Calculated properties

[HSE] Ca3Mg5Si8O24 in No. 1 (remark: without LO-TO splitting): highest Γ-point phonon frequency = 1137 cm^-1
[r2SCAN+rVV10] Sc5Bi4Se in No. 139: magnetic moment = 0.00 μB/atom
[HSE] wurtzite ZnTe in No. 186: atomic volume = 29.1 Å^3/atom; vs experiment: volume = 27.59 Å³/atom (diffraction)
[r²SCAN] Nb5Ge3B in P63/mcm, (21-30) surface: surface formation energy = 2.13 J m⁻²
[r²SCAN] Ba2BiO4 in No. 139: shear modulus = 48 GPa, Young's modulus of elasticity = 123 GPa
[r²SCAN] TiTaMo in No. 107: imaginary part of the interband dielectric function averaged over 800–2500 nm = 40.6, mean absorption cross section per unit volume of a small sphere in water at wavelengths from 700 to 1350 nm = 5.0 μm² per μm³, mean absorption cross section per unit volume of a small sphere in water at wavelengths from 400 to 700 nm = 11.5 μm² per μm³
[r²SCAN] EuB2S4 in No. 14: atomic volume = 18.5 Å^3/atom; vs experiment: volume = 18.42 Å³/atom (diffraction)
[r²SCAN] Ti2AlB2 in No. 65: formation enthalpy = -0.82 eV atom⁻¹
[r2SCAN+rVV10] Bi5Se5S2 in No. 12: shear modulus = 15 GPa, Young's modulus of elasticity = 40 GPa
[r²SCAN] Pt2AgGa in No. 123: bulk modulus B = 190 GPa
[r²SCAN] TmAcO3 in No. 62 (remark: 4f moments left out): magnetic moment = 0.00 μB/atom
[r²SCAN] SrInBi in No. 62: magnetic moment = 0.00 μB/atom
[r2SCAN+rVV10] Ag2Ga2Te3Se in No. 5, (11-1) surface plane: surface formation energy = 0.41 J m⁻²
[r²SCAN] Ti3VN4 in Pm-3m: magnetic moment = 0.00 μB/atom
[HSE06, with r2SCAN's spin-orbit correction and a shift set by hand] defect chalcopyrite HgIn2Te4, wavelength: 670, thickness: 2500, diameter: 30, bias: 5, gap: HSE06, bands: semilocal, hole mobility: 15, shift: 0.8 (remark: with an input set by hand): calculated absorber energy bandgap (Eg) in the photodiode = 1.84 eV
[AMSET (on r2SCAN's bands)] LiAgGeF6 in No. 163, wavelength: 193, thickness: 2000, diameter: 50, bias: 3, gap: HSE06, bands: semilocal, hole mobility: 0.68 (remark: with an input set by hand): electron drift mobility in the photodiode = 11.1 cm2/V·s
[r²SCAN] Hf3Nb2B6 in No. 65: electron-phonon-coupling-weighted log-average phonon energy = 32.0 meV, electron–phonon coupling constant times mean square phonon energy in r2SCAN = 636 meV²
[r²SCAN] Zr3N2 in No. 167: second-largest principal plasma energy ħω_p as a fraction of the largest = 0.72, flat-surface absorptance averaged over the solar spectrum = 49 %, visible light transmission (VLT) at 10 nm film thickness = 38 %, −ε′/ε″ (633 nm) = 0.00, reflectance R at λ = 633 nm = 45 %, polarization contrast in reflectance at 633 nm = 3 points
[r2SCAN+rVV10] HoIr3Ge7 in No. 167, (01-12) surface plane: surface formation energy = 1.68 J m⁻²
[r2SCAN+rVV10] WSeS in No. 62, temperature: 300: c-axis κ_lat at room temperature from first-principles Boltzmann transport (r²SCAN) = 62.09 W m-1 K-1
[Boltzmann equation in r2SCAN, with Be's mass set to 112.4] Be2Ge2AsP3 in C2, temperature: 300, mass of: Be, mass: 112.4: average lattice thermal conductivity at room temperature (BTE, r2SCAN) with the atomic mass of one element changed = 32.67 W m-1 K-1, r2SCAN Boltzmann-transport lattice thermal conductivity κl along the best-conducting direction at room temperature after mass substitution on one element = 34.73 W m-1 K-1, lattice thermal conductivity along the least conductive direction at room temperature (BTE, r2SCAN, one element's atomic mass modified) = 31.12 W m-1 K-1, r2SCAN-BTE phonon thermal conductivity anisotropy factor (highest/lowest direction) at room temperature after changing the atomic mass of one element = 1.12, isotopically pure average lattice thermal conductivity at room temperature (r2SCAN, BTE, one element's mass changed) = 33.32 W m-1 K-1, average frequency-normalised phonon broadening at room temperature from Boltzmann transport in r2SCAN with a modified mass for one element = 0.41 %
[r2SCAN+U] CrVO4 in No. 12: calculated min. direct gap = 1.44 eV
[r2SCAN+rVV10] TbScTe in No. 129: second-largest principal plasma energy ħω_p as a fraction of the largest = 1, flat-surface absorptance averaged over the solar spectrum = 50 %, visible light transmission (VLT) at 10 nm film thickness = 32 %, −ε′/ε″ (633 nm) = 0.00, reflectance R at λ = 633 nm = 50 %, polarization contrast in reflectance at 633 nm = 12 points
[r²SCAN] YAuPb in No. 216: crystallographic density Dx = 10.43 g/cc, energy relative to competing phases = -94 meV/atom, cohesive energy of the solid = 4.27 eV atom⁻¹, Fermi-level density of states = 0.04 per eV per atom